[a Pourbaix diagram (r2SCAN, with tabulated energies of ions and oxides)] NiTeSe (C2/m, No. 12): share of its atoms other than O and H that dissolve or leave as gas at pH 0 and 0 V = 67 %, volume of the solids with oxygen that it turns into at pH 0 and 0 V, over its own = 0.0, driving force to decompose in water at pH 0 and 0 V = 0.17 eV per atom
[a Pourbaix diagram (r2SCAN, with tabulated energies of ions and oxides)] HgMo3Se3 (P63/m, No. 176): share of its atoms other than O and H that dissolve or leave as gas at pH 0 and 0 V = 29 %, volume of the solids with oxygen that it turns into at pH 0 and 0 V, over its own = 0.0, driving force to decompose in water at pH 0 and 0 V = 0.47 eV per atom